Computed values

| Formula | Space group | System | Method | Theoretical minimum vertical band gap [eV] | observed |
|---|---|---|---|---|---|
| ordered Cd₀.₅Zn₀.₅S | P3m1 | biaxial ε_∥ = -1.5%, (0001) plane | PBE+D3(BJ) | 1.223 | - |
| TiHf₂S₆ | P3̄m1 | - | HSE06 | 1.174 | - |
| Pt₃Cs₂S₂Se₂ | Fmm2 | under uniaxial strain of -1.5% in the [100] direction | PBEsol | 1.461 | - |
| ordered Mg₀.₅Zn₀.₅F₂ | Cmmm | - | B3LYP | 7.495 | - |
| SnZrSr₂O₆ | I4/m | biaxial ε_∥ = -1%, (110) plane | HSE06 | 6.095 | - |
| CuNa₂CsSe₂ | P4mm | - | HSEsol | 1.366 | - |
| TiZrBa₂O₆ | P4/mmm | +3% (110) biaxial strain, out-of-plane dimension fixed | PBE0 | 4.210 | - |
| B2 potassium bromide | - | - | GW (G0W0@PBE) | 6.558 | KBr (rock-salt, Fm-3m): band gap = 7.5 eV (approximate) |
| tetragonal zirconia | - | biaxial ε_∥ = -0.5%, (001) plane | GW (G0W0@PBE) | 5.718 | ZrO2 (tetragonal, P42/nmc): smallest direct gap = 5.87 eV (film, nanostructure, 5 nm layers in Al2O3 nanolaminate, Al2O3 absorption subtracted, optical transmission and reflection) |
| ZnCd₃SSe₃ | Pm | biaxial ε_∥ = +2.4%, (001) plane | PBE0@PBE | 2.023 | - |
| ordered Mg₀.₅Zn₀.₅O | P3m1 | biaxial ε_∥ = +2.4%, (0001) plane | LDA | 1.630 | Mg0.5Zn0.5O (alloy, P63mc): band gap = 4.5 eV (film) |
| Al₃PAsSb | P3m1 | - | PBE | 0.553 | - |
| copper(I) iodide | - | 2D sheet, -1.5% in-plane uniaxial strain perpendicular to the shortest lattice vector | GLLB-SC | 4.127 | - |
| InSbSeTe₂ | - | 2D sheet, +6% in-plane biaxial strain | r²SCAN | 1.066 | - |
| ordered Ge₁.₅Sn₁.₅N₄ | R3̄m | biaxial ε_∥ = -2%, (112̄0) plane | PBEsol | 0.550 | - |
| ordered Al₀.₂₅In₀.₇₅N | Cm | biaxial ε_∥ = -1.5%, (010) plane | HSE06 | 1.606 | - |